Simulation summary

| Crystal | Symmetry | Case | Theory | Remark | Calculated VBM–CBM gap [eV] | experiment |
|---|---|---|---|---|---|---|
| Ni1 V1 | P4/nmm | - | MVS | - | 0.00 | - |
| As1 Ga4 N1 P2 | P3m1 | - | r2SCAN | - | 0.00 | - |
| Ag2 Ga1 S3 | Cc | - | HSE06 | - | 0.00 | - |
| Hg1 Mg1 Se4 Zn2 | Cm | - | vdW-DF-C09 | - | 0.82 | - |
| Rh1 Sb1 Se4 | C2/m | atomically thin sheet, 1-layer slab | r2SCAN | - | 0.97 | - |
| Cu1 In1 Sn1 | R-3m | - | r2SCAN | - | 0.00 | - |
| Cu1 Se1 Tl1 | P4/nmm | atomically thin sheet, 1-layer slab | HSE06 | - | 1.32 | Cu1 Se1 Tl1 (P4/nmm): band gap = 0.56 eV (polycrystal, doped, Arrhenius fit of Hall carrier density) |
| SrPtAl2Si | I4mm | (100) surface, 12.6 Å film | HSE06 | - | 0.00 | - |
| Mg1 Rh2 | - | (10-10)-oriented film, ≈13 Å thick, Mg → Al substitution at the outermost Mg sites | HSE06 | - | 0.00 | - |
| In2 N1 Ti2 | R-3m | - | HISS | - | 0.00 | - |
| Cd1 S2 Se1 Zn2 (10-10) surface | P6_3mc | slab thickness = 3.4 Å | HSE06 | - | 3.23 | - |
| Pt5Ni4 | C2/m | (001) surface, 7.6 Å film | HSE06 | - | 0.00 | - |
| Pb2 Se1 Te1 (110) surface | Pmn2_1 | slab thickness = 12.6 Å | HSE06 | doubtful: the cells may differ in a second way, such as a distortion that only some of them made, so their differences needn't come from the stated change | 1.03 | bulk PbSe0.5Te0.5 (alloy, Fm-3m): band gap = 0.3 eV (300 K, optical gap) |
| Ni1 Pt3 Ta1 (001) surface | C2/c | slab thickness = 6.7 Å | HSE06 | - | 0.00 | - |
| CdHgZn2Te4 | Cm | (010) surface, 4.4 Å film | HSE06 | - | 3.00 | - |
| BeCdZnTe3 | P3m1 | (11-20) surface, 6.4 Å film | HSE06 | - | 2.32 | - |
| Ir1 Ni1 (10-10) surface | R-3m | slab thickness = 3.8 Å | vdW-DF | - | 0.00 | - |
| Al3 Ti1 | - | (111)-oriented film, ≈11 Å thick, Al → Co substitution at the outermost Al sites | HSE06 | - | 0.00 | - |
| Ni1 Ti3 (001) surface | Cmcm | slab thickness = 6.1 Å | vdW-DF2 | - | 0.00 | - |
| AgZnPO4 | I-4 | (100) surface, 7.7 Å film | HSE06 | - | 3.86 | - |
| O8 Sn1 Ti1 Zr2 | Pmma | - | HLE16 | - | 1.93 | - |
| C1 In2 Y6 | Fm-3m | - | PBEsol | - | 0.00 | - |
| Co4NiAl3 | R3m | (11-20) surface, 5.2 Å film | r2SCAN | - | 0.00 | - |
| La1 O4 Ta1 (101) surface | I4_1/a | slab thickness = 14.6 Å | HSE06 | - | 5.25 | - |
| Ga1 In1 Se3 (010) surface | Cc | slab thickness = 11.9 Å | HSE06 | - | 2.10 | - |
| Sc5GeS4 | I4/m | - | HSE06 | - | 0.00 | - |
| Co2 Ni3 Pt1 Si6 | Pm | - | HSE06 | - | 0.00 | - |
| W2SeTe3 | Cm | - | HSEsol | - | 1.23 | - |
| LaIr4Ge6 | - | (001) film, about 9 Å thick (on the ordered crystal's own axes) | HSE06 | - | 0.00 | - |
| Ir2 Mg6 Rh1 | - | (0001)-oriented film, roughly 8 angstroms thick, using the ordered phase's crystallographic axes, outermost magnesium atoms replaced by silver | HISS | - | 0.00 | - |
| NiAs-type IrSb | - | - | HSE06 | - | 0.00 | - |
| B3 Hf2 (100) surface | Cmcm | slab thickness = 6.9 Å | HSEsol | - | 0.00 | - |